First-principles data

- Sc2SSe2 (P-6m2): MACE-MPA-0 (machine-learned potential) (remark: without LO-TO splitting) highest zone-center phonon 392 cm-1
- rhombohedral GeSe (R3m, no. 160), (0001) plane strained biaxially by -1%: PET-MAD-S 1.6 (machine-learned potential) (remark: doubtful: it relaxed to a cell whose proportions differ from the given one's by over 8%; without LO-TO splitting) highest zone-center phonon 185 cm-1 [experiment: unstrained GeSe (gamma, hexagonal layered, P63mc): highest zone-centre phonon 269 cm⁻¹ (Raman spectroscopy)]